Computed values

tetragonal ordered K₀.₂₅Na₀.₇₅GaO₂ (P4̄, No. 81) / HSE06 hybrid DFT / calculated Eg^SOC: 4.54 eV / density ρ: 3.92 g cm⁻³ / E_hull (compound itself excluded from the hull): 29 meV atom⁻¹
orthorhombic Fe₂NiPd (Pmma, No. 51) / r2SCAN meta-GGA / magnetic moment: 1.8 μB/atom
monoclinic LiCaLaTeO₆ (Pc, No. 7) / r2SCAN meta-GGA / shear modulus of elasticity: 53 GPa / modulus of elasticity in tension: 134 GPa
La3SmNi4 (P3m1) / PBEsol with Hubbard-I f levels / calculated Hubbard-I band gap, where it vanishes or is determined by a 4f level: 0.00 eV
orthorhombic Ta₅B₂C₄ (Immm, No. 71) / r2SCAN meta-GGA / shear modulus of elasticity: 105 GPa / modulus of elasticity in tension: 283 GPa
Ni5B4 (P21/m) / revTPSS / volume: 8 Å³/atom
monoclinic Ca₁₁ThC₂₄ (Pm, No. 6) / r²SCANh / enthalpy of formation: -0.1 eV per atom
orthorhombic MgCO₃ (Pnma, No. 62) / r²SCAN+rVV10 / volume: 9 Å³/atom [lab value: MgCO3 (R-3c): volume = 9.29 Å³/atom (diffraction)]
orthorhombic Sr₅O₄Te (Cmcm, No. 63) / G0W0@r²SCAN, before the exciton / calculated G0W0 band gap without excitonic effects: 3.57 eV
Zr2NbGe2 (P4/mbm) / r2SCAN meta-GGA / density ρ: 7.55 g cm⁻³ / E_hull (compound itself excluded from the hull): 17 meV atom⁻¹ / E_coh: 5.95 eV per atom / Fermi-level density of states: 0.38 per eV per atom
TlCuMg17Cd5S24 (P1), (101) surface / r2SCAN meta-GGA / E_surf: 0.6 J m-2
monoclinic BaPbO₂ (C2/c, No. 15), element: O, temperature: 1200, vacancies: 2 / PET-MAD corrected by r²SCAN, by classical dynamics / base-10 logarithm of the oxygen tracer diffusivity D* (or its upper bound) at 1200 K and 2% vacancies on the O sublattice, by MD using a DFT-corrected machine-learning potential: -7.04 cm²/s / log₁₀ of the MD-simulated 1200 K O ionic conductivity σ (O vacancy fraction 2%, DFT-corrected machine-learning potential, may be an upper limit): -1.89 S/cm / activation energy for O diffusion with 2% O vacancies from MD with a DFT-corrected potential: 1.11 eV